In5Ga3Te4Se4 (Pm), S_Te (site 4 of 4), sublattice concentration 1/8 | HSE06+D3(BJ) (remark: doubtful) | calculated max. energy gap near E_F 1.010 eV
LiNbO3-type ZnTiO3 (R3c), Mg_Ti, with 12.5% magnesium | SCAN0 | calculated max. energy gap near E_F 4.093 eV | net magnetic moment of the simulation cell (spin only) 2 μ_B | maximum spin magnetic moment on a single atom 0.182 μ_B [lab value: undoped ZnTiO3 (R-3): band gap = 3.1 eV]
ordered In0.625Al0.375P (Cm), N_P (site 1 of 8), sublattice concentration 1/16 | HSE06 | calculated max. energy gap near E_F 1.204 eV | calculated occupied-unoccupied gap 1.204 eV
scheelite SrWO4, Pt_W, with 10% platinum | HSE06 | calculated max. energy gap near E_F 2.610 eV | calculated occupied-unoccupied gap 2.610 eV
karrooite (MgTi2O5), Ag_Ti, sublattice concentration 1/12 | r2SCAN | calculated max. energy gap near E_F 1.589 eV | calculated occupied-unoccupied gap 0.629 eV [lab value: undoped MgTi2O5 (pseudobrookite, Cmcm): band gap = 3.4 eV]
AuAlS2 (Ibam), Cd_Al, sublattice concentration 1/8 | rev-vdW-DF2 | calculated max. energy gap near E_F 1.420 eV | calculated occupied-unoccupied gap 0.000 eV
anti-K2NiF4-type Ca4Bi2O | HSE06 | calculated max. energy gap near E_F 1.444 eV | calculated occupied-unoccupied gap 1.444 eV
BaCdP2O7 (P-1), Lu_Ba, sublattice concentration 1/4 | HSE06 | calculated max. energy gap near E_F 5.092 eV | calculated occupied-unoccupied gap 0.000 eV
monoclinic Cu2SiS3 (Cc), V substituting for Si, 25% V | HSE06 | calculated max. energy gap near E_F 0.855 eV | calculated occupied-unoccupied gap 0.855 eV | net magnetic moment of the simulation cell (spin only) 1 μ_B | maximum spin magnetic moment on a single atom 1.186 μ_B [lab value: undoped Cu2SiS3 (Cc): band gap = 2.56 eV (powder)]
Pb4GeTe5 (C2/m) | HSE06 | calculated max. energy gap near E_F 1.046 eV | calculated occupied-unoccupied gap 1.046 eV
vacancy-ordered double perovskite Cs2TeBr6 (Fm-3m), I_Br, sublattice concentration 1/24 | HSE06 | calculated max. energy gap near E_F 2.615 eV | calculated occupied-unoccupied gap 2.615 eV [lab value: undoped Cs2TeBr6 (Fm-3m): optical gap = 2.2 eV (optical)]
ordered Si0.5Ge0.5 (Pmma), Sb_Si, sublattice concentration 1/16 | LDA | calculated max. energy gap near E_F 0.267 eV | calculated occupied-unoccupied gap 0.000 eV [lab value: Si0.5Ge0.5 (alloy, amorphous): optical gap = 1.45 eV (film, hydrogenated a-Si,Ge:H, about 50 at.% Ge, glow discharge, Tauc plot)]
RbKLi2Se2 (P4mm) | AM05 | calculated max. energy gap near E_F 2.470 eV | calculated occupied-unoccupied gap 2.470 eV
Zn3Ga2Se6 (R3) | HSE06 | calculated max. energy gap near E_F 2.245 eV | calculated occupied-unoccupied gap 2.245 eV
Th2S3-type Ti2O3, Hf_Ti (site 2 of 2), with 12.5% hafnium | GW (G₀W₀@r²SCAN) | calculated max. energy gap near E_F 1.696 eV [lab value: undoped Ti2O3 (α, R-3c): band gap = 0.1 eV (approximate value)]
ordered In0.5Al0.5Se (Cc) | LDA (VWN) | calculated max. energy gap near E_F 0.624 eV | calculated occupied-unoccupied gap 0.624 eV
orthorhombic Bi2SiO5 (Cmc21) | DD-RSH-CAM | calculated max. energy gap near E_F 4.928 eV | calculated occupied-unoccupied gap 4.928 eV
Be2Zn3SSe4 (I-4m2), Te_S, sublattice concentration 1/5 | HISS | calculated max. energy gap near E_F 3.460 eV | calculated occupied-unoccupied gap 3.460 eV
SrRu2O6 (P-31m), F_O, sublattice concentration 1/18 | r2SCAN | calculated max. energy gap near E_F 0.236 eV | calculated occupied-unoccupied gap 0.176 eV [lab value: undoped SrRu2O6 (P-31m): band gap = 0.4 eV (single crystal, 10 K, Ru L3 RIXS)]
orthorhombic BeSiN2 (Pna21), Ga substituting for Be, 1 in 8 | DD-RSH-CAM | calculated max. energy gap near E_F 4.252 eV | calculated occupied-unoccupied gap 2.260 eV | net magnetic moment of the simulation cell (spin only) 1 μ_B | maximum spin magnetic moment on a single atom 0.077 μ_B
GeCu2O4 (C2/c), Fe_Cu, sublattice concentration 1/8 | HSE06 (remark: doubtful) | calculated max. energy gap near E_F 1.208 eV
Al6As5Sb (P3m1) | HSE06 | calculated max. energy gap near E_F 1.214 eV | calculated occupied-unoccupied gap 1.214 eV
LiNbO3-type ZnSnO3 (R3c), Hf substituting for Sn, 1 in 8 | HSE06 | calculated max. energy gap near E_F 3.457 eV | calculated occupied-unoccupied gap 3.457 eV [lab value: undoped ZnSnO3 (R3c): band gap = 3.4 eV]
scheelite-type CaWO4 | LMBJ | calculated max. energy gap near E_F 5.474 eV | calculated occupied-unoccupied gap 5.474 eV